Simulation summary

With SG4, we obtain for Cu3In2 (P-3m1) a density of electronic states g(E) within roughly 0.2 eV on either side of the Fermi level of 0.245 states/eV per atom.
Calculations on Mg2AgGaTe3Se (Cm) with DFT-PBEsol yield a frequency of the lowest Γ-point optical mode (negative values denote imaginary frequencies) of 36.17 cm-1.
Calculations on Ca₂N₅Zr₂ (P4/mmm, tetragonal) with DFT-r2SCAN yield a compression modulus of 122 GPa.
With r²SCAN+SOC, we obtain for CaGaLaSn (Amm2, orthorhombic) a computed band gap Eg of 0.0 eV.
With SevenNet-l3i5 (machine-learned potential), we obtain for OsPSb (Pmn2₁, orthorhombic) a GH of 52.55 GPa, an isotropic Young's modulus in the Voigt–Reuss–Hill (VRH) scheme of 141.6 GPa, a Voigt-Reuss-Hill Poisson ratio ν_VRH of 0.347, a polycrystalline longitudinal sound velocity of 4.644 km/s, a polycrystalline transverse sound velocity of 2.246 km/s and a θD from the mean sound velocity of 285.6 K.
Calculations on Co2Cu2Ni (P-1) with DFT-HSE06 yield a computed band gap Eg of 0.0 eV.
Calculations on Hf3Zr3RuBi2 (P-62m) with AM05 yield a density of electronic states g(E) within roughly 0.2 eV on either side of the Fermi level of 0.935 states/eV per atom.
With HISS, we obtain for Cu₄In₃Ni₄Pd (P3m1, trigonal) (P = 3 GPa) a computed band gap Eg of 0.0 eV.
With MACE-MPA-0 (machine-learned potential), we obtain for Cu₈ScSi₈U₃ (I4mm, tetragonal) a volume of 16 A^3/atom.
With DFT-r2SCAN, we obtain for HfNO₂Sc (I2₁2₁2₁, orthorhombic) (+2% (001) biaxial strain) a CBM effective mass of 0.72 m_0.
Calculations on Ag₃AlLa₂Sn₄ (P4̄m2, tetragonal) with DFT-HSE06 (remark: doubtful: it includes the strain energy of another functional's geometry) yield a ΔHf of -0.5 eV/atom.
With SevenNet-l3i5 (machine-learned potential), we obtain for tetragonal scheelite BiO₄V a volume of 13 A^3/atom. When BiO4V (Pbcn) is measured, the volume is 13.51 Å³/atom (diffraction).